Simulation summary

Compound; Symmetry; Functional; E_f [eV per atom]; experiment
CrWCl6; Pmma; r²SCAN+U+rVV10; -1.21; -
greigite (Fe3S4); Fd-3m; r2SCAN; -0.55; -
calcium metaborate; C2; r2SCAN; -2.89; CaB2O4 (Pbcn): formation enthalpy -2030.9 kJ/mol (single crystal, 298 K)
CsVBr4; P4/mbm; r²SCAN+U+rVV10; -1.33; -
CeRhSb; Pnma; PBE; -0.96; -
Ca2LuRuO6; P42/n; r2SCAN; -2.71; -
boron nitride; P-6m2; r²SCAN+rVV10; -1.41; BN (phase not stated): formation enthalpy -1.317 eV/atom (298 K)
Ni3PbGeS2; R-3m; r2SCAN; -0.29; -
SrLaAuO4; I4mm; HSE06; -1.92; -
RbSrBr3; Pm-3m; r²SCAN+rVV10; -2.18; -
orthorhombic lanthanum ferrite; Pnma; HSE06; -2.73; formation enthalpy -1351 kJ/mol (compiled experimental thermochemistry)
cubic barium plutonate; -; r2SCAN; -3.29; BaPuO3 (Pnma): formation enthalpy -1661 kJ/mol (a second-law value, by Knudsen-cell mass spectrometry)